## SiO2 (#141), biaxially strained by +1.5% in the (100) plane
PBEsol results
E(ε) − E(0): 5.458 meV per atom
avg. in-plane stress (+ = tension): 6.992 GPa

## Ru2PdSi3 (#99)
LDA results
average volume per atom: 13.1 Å3/atom

## Ba2SnTiO6 (Pmm2)
revPBE results
enthalpy of formation: -2.53 eV/atom

## K2TaNbO6 (P4/mmm), +1% biaxial strain in the (110) plane
PBE results
average volume per atom: 13.2 Å3/atom

## Sr4In2PN (Amm2)
PBE results
average volume per atom: 30.5 Å3/atom

## clinoenstatite-type MgGeO3, uniaxial strain ε = +2.4% along [001]
PET-MAD-S 1.6 (machine-learned potential) results
average volume per atom: 11.0 Å3/atom
observed: unstrained MgGeO3 (C2/c): volume 10.88 Å³/atom (293 K, diffraction)

## BaTiO3 (Amm2)
PBEsol results
average high-frequency dielectric constant: 6.029
static refractive index n(0) averaged over directions: 2.455
observed: refractive index 2.395 (orthorhombic, at 589 nm, least principal value); BaTiO3 (P4mm): electronic permittivity 5.76 (approximate, square of visible refractive index 2.4)

## AlGa3N4 (#156)
LDA results
effective mass of electrons: 0.23 m₀

## Nb2Ta3C5 (#166), uniaxial strain ε = -1% along [11-20]
PBEsol results
average DOS within approximately ±0.2 eV of the Fermi level: 0.326 states/eV per atom
E(ε) − E(0): 1.909 meV per atom
axial stress under uniaxial loading (tensile positive): -5.487 GPa

## Dy3AlN (Pm-3m)
MACE-MPA-0 (machine-learned potential) results
average volume per atom: 21.8 Å3/atom

## Cu2SrSb2 (#129), biaxially strained by +0.5% in the (001) plane
r2SCAN results
average volume per atom: 22.6 Å3/atom

## alpha-quartz GeO2 (P3221)
PBE results
average volume per atom: 14.2 Å3/atom
observed: volume 13.54 Å³/atom (298 K, diffraction)

## rutile TiO2 (P42/mnm), +1.5% biaxial strain in the (001) plane
GW (G0W0@PBE) results
computed band gap E_g: 3.23 eV
observed: unstrained TiO2 (rutile, P42/mnm): band gap 3.05 eV (crystalline)

## SnSSe, sheet
WC+SOC results
effective mass of electrons: 0.35 m₀

## HfScH4 (#166)
PET-MAD-S 1.6 (machine-learned potential) results
enthalpy of formation: -0.62 eV/atom

## monoclinic CoSb2
r2SCAN results
average volume per atom: 20.0 Å3/atom